Calculated properties

DFT (r2SCAN) predicts that SnSi3C4 (Amm2) has a hole effective mass (harmonic mean over directions) of 0.453 m0.
HSE06@PBE predicts that In2S3 (R-3m) has a calculated lowest direct band-gap energy E_dir of 1.699 eV. When In2S3 (β, I41/amd) is measured, the smallest direct gap is 2.0 eV (300 K, optical).
DFT (PBE) predicts that ordered SnSe0.2Te0.8 (C2/m) has a formation energy per atom of -0.30 eV/atom.
DFT (r2SCAN) gives HfZr2TiO8 (C222) (+1.6% axial strain along [001] at fixed cross-section) a lowest optical phonon frequency at Γ (imaginary shown as negative) of 108.8 cm-1.
PBE+D3(BJ) gives BiSbTe4 (Pmn21) an electronic DOS in a window of about ±0.4 eV centered on the Fermi energy of 0.694 states/eV per atom.
DFT (PBEsol) predicts that CoGa (R-3m) has an electronic DOS in a window of about ±0.2 eV centered on the Fermi energy of 0.772 states/eV per atom, an average Fermi velocity of 3.702 10⁵ m/s, a spin polarisation in the vicinity of the Fermi level of -43.33 % and a largest local spin magnetic moment μ_spin of 0.748 μB.
DFT (PBE) gives YScGaN3 (P3m1) an average volume per atom of 12.0 Å³ per atom.
DFT (PBE) predicts that SnWO5 (I4mm) (remark: doubtful: it includes the strain energy of another functional's geometry) has a formation energy per atom of -1.71 eV/atom.
DFT (PBEsol) gives CoNiAl2 (P21) (-2% uniaxial strain along [100]) an average volume per atom of 11.8 Å³ per atom.
PET-OMAD-S (machine-learned potential) gives Heusler TiFe2Sn (Fm-3m) (-1.5% biaxial strain in the (001) plane, other dimensions held) (remark: without LO-TO splitting) an ω_max(Γ) of 283 cm-1.
DFT-LDA predicts that ZrSiC2 (P3m1) (remark: doubtful) has an average high-frequency dielectric constant of 13.46 and a directionally averaged long-wavelength refractive index of 3.668.
MACE-MPA-0 (machine-learned potential) predicts that ordered Mg0.5Zn0.5O (P3m1) has an average volume per atom of 12.3 Å³ per atom.
PET-OMat-S (machine-learned potential) predicts that Al4P2AsSb (Amm2) has a Debye temperature Θ_D from the average sound velocity of 391.9 K.
HSE06@PBE predicts that a 2D sheet of BiSbTe3 (+1.5% in-plane biaxial strain) has a calculated lowest direct band-gap energy E_dir of 1.345 eV.
DFT (PBEsol) predicts that NiCu7In4 (P-3m1) has an electronic DOS in a window of about ±0.4 eV centered on the Fermi energy of 0.262 states/eV per atom.
DFT (PBEsol) predicts that ThGa (Pnma) (+0.75% uniaxial strain along [001]) has an average volume per atom of 24.8 Å³ per atom. In experiments on unstrained ThGa (Pnma), the volume is 25.58 Å³/atom (diffraction).
DFT (PBEsol) gives Ge2SnSe2Te (Imm2) (+4.5% shear strain between [001] and [100]) an avg. NN distance r_NN of 2.742 Å, a smallest first-neighbour distance of tellurium of 2.779 Å and a maximum distance from Te to its first-shell neighbors of 3.347 Å.
PET-MAD-S 1.6 (machine-learned potential) gives PtRh2Ni3Al6 (Pmm2) (biaxial ε_∥ = +4.5%, (100) plane) a total energy per atom referenced to zero strain of 31.09 meV/atom and a mean in-plane stress σ_∥ (positive = tensile) of 9.330 GPa.
HSE06@PBE gives CsTlF3 (Fm-3m) (+1% biaxial strain in the (001) plane) a calculated lowest direct band-gap energy E_dir of 3.410 eV.
GW (G0W0 from PBE) gives HfSn3O8 (P-4m2) a calculated lowest direct band-gap energy E_dir of 2.596 eV.
DFT (PBE) gives PdNi3Ag2Sn2 (Pm) (biaxial ε_∥ = -0.75%, (010) plane) an average volume per atom of 15.5 Å³ per atom.
DFT (PBE) gives Cd3Zn3C2Te2 (Cmm2) (+3.6% biaxial (001) strain at constant perpendicular cell length) a total energy per atom referenced to zero strain of 22.48 meV/atom and a mean in-plane stress σ_∥ (positive = tensile) of 4.411 GPa.
DFT (r2SCAN) predicts that Fe2AlB2 (Cmmm) has an electronic DOS in a window of about ±0.2 eV centered on the Fermi energy of 0.148 states/eV per atom, a spin polarisation in the vicinity of the Fermi level of 59.74 % and a largest local spin magnetic moment μ_spin of 1.606 μB. Measurements on it find an ordered moment of 1 μB (orthorhombic AlFe2B2 type, powder, for Fe, magnetometry).
DFT (PBEsol) gives Hf2ZrSiO8 (Amm2) an average volume per atom of 10.7 Å³ per atom.
RPBE gives cristobalite-type BPO4 (ε_[110] = -1%, uniaxial) an electron band mass of 0.59 m0.
SevenNet-l3i5 (machine-learned potential) gives ordered Cd0.5Zn0.5Se (R3m) (+4.5% biaxial (0001) strain at constant perpendicular cell length) a total energy per atom referenced to zero strain of 34.45 meV/atom and a mean in-plane stress σ_∥ (positive = tensile) of 4.176 GPa.
DFT (PBE) gives a 2D sheet of InS (+1.5% in-plane uniaxial strain perpendicular to the shortest lattice vector, other dimensions fixed) a calculated lowest direct band-gap energy E_dir of 1.632 eV.
WC gives NiCu (Cmmm) (12 GPa) (remark: doubtful) an electronic DOS in a window of about ±0.2 eV centered on the Fermi energy of 0.818 states/eV per atom.
DFT (PBE) predicts that Cs2Cu2Cl3I3 (Cm) (remark: doubtful) has an electronic DOS in a window of about ±0.2 eV centered on the Fermi energy of 0.546 states/eV per atom and a largest local spin magnetic moment μ_spin of 0.362 μB.
GW (G0W0 from LDA) gives YScAlN3 (P3m1) a calculated bandgap of 1.24 eV.
GLLB-SC gives ordered Ga0.75Al0.25As (Cm) (+1% biaxial (001) strain at constant perpendicular cell length) a calculated lowest direct band-gap energy E_dir of 1.175 eV. Experimentally, Ga0.75Al0.25As (alloy, F-43m) has a band gap of 1.81 eV (film, 300 K, direct, reflectivity).
DFT (PBE) gives alpha-Ge3N4 (-2.4% biaxial (0001) strain at constant perpendicular cell length) a mean in-plane stress σ_∥ (positive = tensile) of -10.24 GPa.